NbIn [I41/amd] / DFT (PBEsol) / calculated band gap: 0.00 eV
C2HfNb [P4/mmm, #123] / PET-OMAD-S (machine-learned potential) / bulk modulus: 254 GPa
TeS3 [R-3c] / DFT (PBEsol) / volume: 20.1 Å³ per atom
thallium bismuth telluride [R-3m, #166] / PBE0@PBE / calculated band gap: 0.92 eV
CaSb2Zn2 [P-3m1, #164], P = 1.5 GPa / r2SCAN meta-GGA / lattice constant a: 4.407 Å / lattice constant c: 7.383 Å / density: 5.541 g/cm³ / mean distance to the nearest neighbour: 2.773 Å / shortest distance from Ca to its first shell of neighbours: 3.176 Å / longest distance from Ca to its first shell of neighbours: 3.176 Å; vs experimental value: CaSb2Zn2 (trigonal CaAl2Si2 type, P-3m1) at ambient pressure: a = 4.434, c = 7.449 Å (173 K, single crystal x-ray diffraction)
B1 scandium arsenide, P = 2 GPa / DFT (PBEsol) / calculated band gap: 0.00 eV; vs experimental value: ScAs (Fm-3m) at ambient pressure: band gap = 0 eV (metallic, no gap)
BiNSr3 [Pm-3m, #221] / DFT (PBEsol) / volume: 27.8 Å³ per atom
SiGe [P-3m1], +3.6% uniaxial strain along [0001], other dimensions held / rSCAN / energy relative to the unstrained cell: 16.45 meV/atom / uniaxial stress, positive in tension: 6.610 GPa